DFT results

Compound & Space group & Case & Method & Remark & Volume per atom [Å³ per atom] & measured \\
\hline
Ni2B & C2/m & - & DFT (r2SCAN) & - & 8.7 & Ni2B (I4/mcm): volume 8.82 Å³/atom (diffraction) \\
BiAlO2S & P4mm & - & HISS & - & 15.1 & - \\
Zr2FeIn & P4/mmm & - & optB86b-vdW & - & 18.9 & - \\
GdScO2 & R-3m & at 4 GPa & DFT (r2SCAN) & - & 16.8 & - \\
ZrSe3 & P2_1/m & - & HSE06+D3(BJ) & - & 22.4 & volume 23.74 Å³/atom (diffraction) \\
Cr3Co6In2Ga & Immm & - & hybrid DFT (HSE06) & doubtful & 15.1 & - \\
ZnSe & - & - & AFQMC & - & 22.7 & volume 22.55 Å³/atom (diffraction) \\
YTiInAl & P4mm & - & DFT-LDA & not the ground state & 19.9 & - \\
Ca3Fe2O5 & Immm & - & r2SCAN+rVV10 & - & 12.2 & - \\
RuB2 & Pmmn & +1% biaxial strain in the (100) plane & HISS & - & 8.8 & unstrained RuB2 (Pmmn): volume 8.97 Å³/atom (diffraction) \\
PdCu2Sn4 & R-3m & - & SevenNet-0 (machine-learned potential) & - & 21.2 & - \\
Mo2GaC & R3m & - & DFT (r2SCAN) & - & 13.1 & - \\
NbP2 & C2/m & - & DFT (PBEsol) & - & 15.6 & - \\
AgIn2NiBi2 & F222 & - & DFT-LDA & - & 21.5 & - \\
stannite CuZn2GaSe4 & I-42m & - & HISS+SOC & - & 22.3 & - \\
Ti4MoPt & P4/mmm & - & vdW-DF3-opt2 & - & 15.8 & - \\
Ti3NbPd8 & Immm & - & DFT (r2SCAN) & - & 15.4 & - \\
Ga4TeSe2S & Cm & - & HSE06+D3(BJ) & - & 24.2 & - \\
Ti2SiC & P4/mmm & -1% uniaxial strain along [100] & DFT (PBEsol) & - & 12.9 & - \\
spinel MgTi2O4 & - & +1% uniaxial strain along [001] & DFT (r2SCAN) & - & 10.8 & - \\
Y2TeH4 & R-3m & - & hybrid DFT (HSE06) & - & 13.6 & - \\
KLiMgS2 & I-4m2 & - & TM & - & 21.4 & - \\
Mg2HfO4 & C2/m & - & PET-OMat-S+D3(BJ) (machine-learned potential) & - & 12.8 & - \\
Ba2Sr2As2O & I4/mmm & - & DFT (PBEsol) & - & 28.7 & - \\